DFT results

formula	space group	case	functional	remark	result	lab value
delafossite silver indium oxide	R-3m	point defect Sc(In), 1 in 7	B1WC	-	calculated largest eigenvalue gap in the neighborhood of the Fermi level 1.855 eV; calculated E_LUMO − E_HOMO 1.855 eV	undoped AgInO2 (R-3m): band gap 2.0 eV
CuCs5O2Te	P4/mmm	point defect V(O)[0], 36-atom cell	r²SCAN	-	calculated largest eigenvalue gap in the neighborhood of the Fermi level 0.686 eV; calculated E_LUMO − E_HOMO 0.319 eV	-
SnCdCu2S2Se2	Fmm2	point defect Ga(Sn), 1 in 4	r²SCAN+rVV10	doubtful	calculated largest eigenvalue gap in the neighborhood of the Fermi level 0.318 eV	-
nickel orthosilicate spinel	-	-	HSE06	-	calculated largest eigenvalue gap in the neighborhood of the Fermi level 4.656 eV; calculated E_LUMO − E_HOMO 4.656 eV; maximum local spin moment 1.741 μB	Ni2SiO4 (Pnma): ordered moment 2.08 μB (for Ni, 2 K, neutron powder diffraction)
Hf3GeO8	P2/m	neutral O vacancy (site 4 of 4), 24-atom cell	HSE06	-	calculated largest eigenvalue gap in the neighborhood of the Fermi level 2.835 eV; calculated E_LUMO − E_HOMO 0.975 eV	-
HMnNiO3	Cmc2_1	point defect V(Mn)[0], 24-atom cell	r²SCAN+rVV10	-	calculated largest eigenvalue gap in the neighborhood of the Fermi level 0.591 eV; calculated E_LUMO − E_HOMO 0.591 eV	-
Ba4Ta2O9	P63/m	Hf substituting for Ba (site 2 of 3), 1 in 8	HSE06	doubtful: the moment doesn't fit the electron count, so bands are partly filled on this k-mesh	calculated largest eigenvalue gap in the neighborhood of the Fermi level 4.072 eV; calculated E_LUMO − E_HOMO 0.000 eV; cell spin magnetic moment 1.5 μB; maximum local spin moment 0.370 μB	-
VTaO4	C2/m	neutral Ta interstitial, 36-atom cell	r²SCAN+D3(BJ)-ATM	-	calculated largest eigenvalue gap in the neighborhood of the Fermi level 0.211 eV; calculated E_LUMO − E_HOMO 0.211 eV	-
BaCdP2O7	P-1	neutral P vacancy (site 1 of 2), 44-atom cell	B3LYP	-	calculated largest eigenvalue gap in the neighborhood of the Fermi level 3.643 eV; calculated E_LUMO − E_HOMO 3.643 eV; cell spin magnetic moment 1 μB; maximum local spin moment 0.322 μB	-
antifluorite magnesium germanide	-	point defect Al(Mg), 1 in 32	r²SCAN+D3(BJ)	-	calculated largest eigenvalue gap in the neighborhood of the Fermi level 0.412 eV; calculated E_LUMO − E_HOMO 0.000 eV	undoped Mg2Ge (Fm-3m): band gap 0.55 eV (polycrystal, thermal gap, extrapolated to 0 K)
Zr2FeAgF11	C2/m	point defect Hf(Zr), 1 in 4	MN15	doubtful	calculated largest eigenvalue gap in the neighborhood of the Fermi level 6.045 eV	-
CrZnScO4	Imma	point defect F(O) (next to 2 Cr, 1 Sc and 1 Zn), 1 in 16	DD-r²SCANH	doubtful: the run may have ended in a false, metastable or unconverged electronic or spin state	calculated largest eigenvalue gap in the neighborhood of the Fermi level 2.064 eV; calculated E_LUMO − E_HOMO 0.000 eV; cell spin magnetic moment 0.500 μB; maximum local spin moment 3.057 μB	-
rock salt magnesium selenide	-	point defect Te(Se), 1 in 27	r²SCAN	-	calculated largest eigenvalue gap in the neighborhood of the Fermi level 2.316 eV; calculated E_LUMO − E_HOMO 2.316 eV	undoped MgSe (zincblende, F-43m): band gap 4.0 eV
ZrRb2Br6	I4/m	-	HSE06	-	calculated largest eigenvalue gap in the neighborhood of the Fermi level 3.932 eV; calculated E_LUMO − E_HOMO 3.932 eV	-
Al4ZnO7	C2/c	-	M06-SX	-	calculated largest eigenvalue gap in the neighborhood of the Fermi level 6.279 eV; calculated E_LUMO − E_HOMO 6.279 eV	-
Ca3SiO5 (tricalcium silicate)	P6_3mc	point defect V(Ca)[0], 36-atom cell	HSE06	doubtful	calculated largest eigenvalue gap in the neighborhood of the Fermi level 2.598 eV; calculated E_LUMO − E_HOMO 1.556 eV; cell spin magnetic moment 2 μB	-
wurtzite CdSe	P63mc	Cr substituting for Cd, 1 in 18	PBEsol	doubtful: the moment doesn't fit the electron count, so bands are partly filled on this k-mesh	calculated largest eigenvalue gap in the neighborhood of the Fermi level 0.381 eV; calculated E_LUMO − E_HOMO 0.000 eV	undoped CdSe (hexagonal, P63mc): band gap 1.74 eV
RhKTe2	P-3m1	point defect Ir(Rh), 1 in 9	HISS	-	calculated largest eigenvalue gap in the neighborhood of the Fermi level 1.234 eV; calculated E_LUMO − E_HOMO 1.234 eV	-
In4GaP3Sb2	I-4m2	neutral Sb vacancy, 30-atom cell	PBEsol	-	calculated largest eigenvalue gap in the neighborhood of the Fermi level 0.308 eV; calculated E_LUMO − E_HOMO 0.000 eV	-
ZnO	R3m	N substituting for O (site 3 of 4), 25% N	HSE06	doubtful: a missing or small moment may come from starting with too little spin, or none	calculated largest eigenvalue gap in the neighborhood of the Fermi level 1.419 eV; cell spin magnetic moment 0.000 μB; maximum local spin moment 0.000 μB	undoped ZnO (hexagonal): band gap 3.3 eV (298 K, direct, approximate)
LiCuGa2Se4	I-42m	Zn substituting for Ga, 1 in 10	HSE06	-	calculated largest eigenvalue gap in the neighborhood of the Fermi level 1.647 eV; calculated E_LUMO − E_HOMO 0.000 eV	-
chalcopyrite CuBS2	-	point defect Se(S), 1 in 16	r²SCAN	-	calculated largest eigenvalue gap in the neighborhood of the Fermi level 1.914 eV; calculated E_LUMO − E_HOMO 1.914 eV	undoped CuBS2 (I-42d): band gap 3.61 eV (powder, UV-Vis diffuse reflectance)
Zn2Cd2S3Se	P3m1	-	HSE06@PBE	-	calculated largest eigenvalue gap in the neighborhood of the Fermi level 2.147 eV; calculated E_LUMO − E_HOMO 2.147 eV	-
AgZnPO4 (silver zinc phosphate)	I-4	-	r²SCANh	-	calculated largest eigenvalue gap in the neighborhood of the Fermi level 3.357 eV; calculated E_LUMO − E_HOMO 3.357 eV	-
lenaite (silver iron sulfide)	-	-	HSE06	-	calculated largest eigenvalue gap in the neighborhood of the Fermi level 1.914 eV; calculated E_LUMO − E_HOMO 1.914 eV; maximum local spin moment 3.793 μB	AgFeS2 (I-42d): band gap 0.88 eV (nanostructure, optical measurements on nanowire ensembles)
Tl2YRbCl6	R3	point defect V(Tl)[0] (site 2 of 2), 30-atom cell	r²SCAN	-	calculated largest eigenvalue gap in the neighborhood of the Fermi level 4.502 eV; calculated E_LUMO − E_HOMO 0.000 eV	-
Cu2NaK3As2	Pm	-	HSE06	-	calculated largest eigenvalue gap in the neighborhood of the Fermi level 1.569 eV; calculated E_LUMO − E_HOMO 1.569 eV	-
Al3GaN3P	Pm	point defect Si(Ga), 1 in 4	TASK	-	calculated largest eigenvalue gap in the neighborhood of the Fermi level 1.201 eV; calculated E_LUMO − E_HOMO 0.000 eV	-
Cd4SSeTe2	I-42m	-	HSE06	-	calculated largest eigenvalue gap in the neighborhood of the Fermi level 1.357 eV; calculated E_LUMO − E_HOMO 1.357 eV	-
YScO3	Pnma	Nb substituting for Y, 12.5% Nb	r²SCANh	-	calculated largest eigenvalue gap in the neighborhood of the Fermi level 3.263 eV; calculated E_LUMO − E_HOMO 2.028 eV; cell spin magnetic moment 2 μB; maximum local spin moment 1.204 μB	YScO3 (phase not stated): band gap 5.8 eV (film, co-sputtered on Ge)
GeSb2Te4 (GST124)	R3m	-	HSE06	doubtful	calculated largest eigenvalue gap in the neighborhood of the Fermi level 0.578 eV; calculated E_LUMO − E_HOMO 0.578 eV	-
Al4PAs2Sb	Amm2	-	HSE06	-	calculated largest eigenvalue gap in the neighborhood of the Fermi level 1.351 eV; calculated E_LUMO − E_HOMO 1.351 eV	-